rhombohedral GeTe / PBEsol / volume: 26.0 Å³ per atom; vs experiment: GeTe (Fm-3m): volume 27.16 Å³/atom (diffraction)
Li2MgPb in P63/mmc / r2SCAN / volume: 22.7 Å³ per atom; vs experiment: Li2MgPb (Fm-3m): volume 19.49 Å³/atom (diffraction)
Fe3CoPt3Ni5 in Pmm2, (001) biaxial strain, ε∥ = -2.25%, ε⊥ = 0 / EAM (force field) / E_strain: 15.48 meV per atom / direction-averaged in-plane stress σip (positive for tension): -9.966 GPa
Al6P5As in P-4m2 / PBE0@PBE / calculated bandgap: 2.75 eV
Ta2Nb2CN3 in Cm, uniaxial strain ∥ [100]: +1.5% / r2SCAN / a-axis lattice constant: 10.55 Å / b: 3.103 Å / c-axis length: 5.427 Å / density ρ: 11.41 g/cm^3 / mean nearest-neighbour distance: 2.164 Å / shortest N–X distance (X in the first shell): 2.191 Å
LaSc3O6 in P3m1 / PBE / directional harmonic mean hole mass ⟨1/mh*⟩⁻¹: 1.427 m_0
InGaSb2N4 in Pm / MACE-MPA-0 (machine-learned potential) / formation energy: 0.28 eV per atom
ordered Hf0.25Ti0.75Si in Pmmm, (010) plane strained biaxially by +1% / PBEsol / a-axis lattice constant: 3.697 Å / b: 4.207 Å / c-axis length: 7.684 Å / density ρ: 6.035 g/cm^3 / mean nearest-neighbour distance: 2.647 Å / shortest Hf–X distance (X in the first shell): 2.713 Å